Computed values

K3RbBeSb2 (R3m) by r2SCAN+D3(BJ) => volume 40.5 Å³ per atom
Co3Pd (Immm) by MACE-MPA-0 (machine-learned potential) => volume 12.2 Å³ per atom
BaAuSn (P63/mmc) by OFR2 => volume 31.0 Å³ per atom
In3ZnAsS4 (#1) by r2SCAN+D4 => volume 25.2 Å³ per atom
Zn3Cd2S2Se3 (#160), (11-20)-plane biaxial strain: -1% by DFT-PBEsol => volume 23.0 Å³ per atom
ZnTi2Ge (#123) by HSEsol => volume 14.8 Å³ per atom
Rh3Nb (#221), (110)-plane biaxial strain: -3% by r2SCAN-L => volume 14.2 Å³ per atom [lab value: unstrained Rh3Nb (Pm-3m): volume 14.43 Å³/atom (diffraction)]
CaSrS2 (#123), (001)-plane biaxial strain: -1.5% by WC => volume 24.1 Å³ per atom
γ′-Co3Ta, (111)-plane biaxial strain: +1.6% by EAM (force field) => volume 12.6 Å³ per atom [lab value: unstrained Co3Ta (Pm-3m): volume 12.36 Å³/atom (diffraction)]
In4P2AsSb (#160) by DFT (r2SCAN) => volume 28.7 Å³ per atom
Ti4O5 (I4/m) by GFN1-xTB (tight binding) => volume 10.0 Å³ per atom
Ge4PbC3 (#156) by OFR2 => volume 16.2 Å³ per atom
CdBe2Mg3Te6 (#8) by DFT (r2SCAN) => volume 30.0 Å³ per atom
Fr2AsIBr4 (#107) by PET-MAD-S 1.6 (machine-learned potential) => volume 41.7 Å³ per atom
AgCuS2C2O6F6 (#146) by SevenNet-0+D3(BJ) (machine-learned potential) => volume 13.4 Å³ per atom
tetragonal AISe, -1.5% uniaxial deformation along [110] by DFT (r2SCAN) => volume 28.0 Å³ per atom [lab value: unstrained AgInSe2 (I-42d): volume 27.00 Å³/atom (diffraction)]
La2Pd2GeAs (P-6m2), at 2 GPa by DFT (r2SCAN) => volume 22.4 Å³ per atom
Pd3Pt (#65) by DFT-PBEsol => volume 14.6 Å³ per atom
Co4NiTi (#216) by DFT (r2SCAN) (remark: doubtful) => volume 11.8 Å³ per atom
AlGa3SbAs3 (#38) by DFT (r2SCAN) => volume 24.3 Å³ per atom
Re4S4Te3Se (#160), (0001)-plane biaxial strain: +0.5% by DFT (LDA) => volume 20.2 Å³ per atom
tribarium diantimonide (Ba3Sb2) (#164) by rev-vdW-DF2 => volume 45.5 Å³ per atom
CsK3H4S4 (R3m) by SevenNet-0 (machine-learned potential) => volume 26.3 Å³ per atom
InMnCo2 (#225) by DFT-PBEsol => volume 12.7 Å³ per atom